At the DFT (r2SCAN) level, tetragonal ReFe2Ni in P4/mmm (under an applied pressure of 2.5 GPa) shows a lattice parameter a of 3.555 Å, a c lattice constant of 3.722 Å, a ρ_calc of 12.59 g/cm^3 and a ⟨dNN⟩ of 2.514 Å.

According to r2SCAN+D3(BJ), monoclinic HfSnPt2Se8 in P2/m (uniaxially strained by +1.2% along [100]) has a lattice parameter a of 6.462 Å, a b lattice parameter of 3.751 Å, a c lattice constant of 11.78 Å, a ρ_calc of 7.673 g/cm^3, a ⟨dNN⟩ of 2.559 Å and a shortest bond length from Se to its first coordination sphere of 2.517 Å.

At the DFT (r2SCAN) level, tetragonal TiNbMoAl5 in P4/mmm shows a lattice parameter a of 3.916 Å, a c lattice constant of 8.222 Å, a ρ_calc of 4.895 g/cm^3 and a ⟨dNN⟩ of 2.769 Å.

According to hybrid DFT (HSE06), tetragonal ordered PbS0.5Se0.25Te0.25 in P4mm has a lattice parameter a of 4.360 Å, a c lattice constant of 12.57 Å, a ρ_calc of 7.639 g/cm^3, a ⟨dNN⟩ of 2.897 Å, a shortest bond length from S to its first coordination sphere of 2.784 Å and a distance from sulfur to the furthest atom in its first coordination sphere of 3.151 Å.

According to hybrid DFT (HSE06), triclinic InBiTa2O8 in P-1 (ε_biax = -0.8% in the (001) plane) has a lattice parameter a of 5.318 Å, a b lattice parameter of 7.543 Å, a c lattice constant of 7.682 Å, a ρ_calc of 8.920 g/cm^3, a ⟨dNN⟩ of 1.973 Å and a shortest bond length from Bi to its first coordination sphere of 2.198 Å.

According to r2SCAN+D3(BJ), rhombohedral Ge4SF6 in R3 (under an applied pressure of 3 GPa) has a lattice parameter a of 8.175 Å, a c lattice constant of 8.916 Å, a ρ_calc of 4.215 g/cm^3, a ⟨dNN⟩ of 1.930 Å, a shortest bond length from Ge to its first coordination sphere of 1.834 Å and a distance from germanium to the furthest atom in its first coordination sphere of 2.031 Å.

At the hybrid DFT (HSE06) level, rhombohedral BiFeO3 in R3c shows a lattice parameter a of 5.577 Å, a c lattice constant of 13.98 Å, a ρ_calc of 8.276 g/cm^3, a ⟨dNN⟩ of 2.002 Å, a shortest bond length from Bi to its first coordination sphere of 2.234 Å and a distance from bismuth to the furthest atom in its first coordination sphere of 2.552 Å. As measured, BiFeO3 (R3c) has a = 5.582, c = 13.869 Å (rhombohedral distorted perovskite, 300 K, hexagonal setting, X-ray powder diffraction refinement) and a density of 8.37 g/cm³.

At the DFT (r2SCAN) level, HfAuGa in F-43m shows a lattice parameter a of 6.225 Å, a ρ_calc of 12.26 g/cm^3 and a ⟨dNN⟩ of 2.695 Å.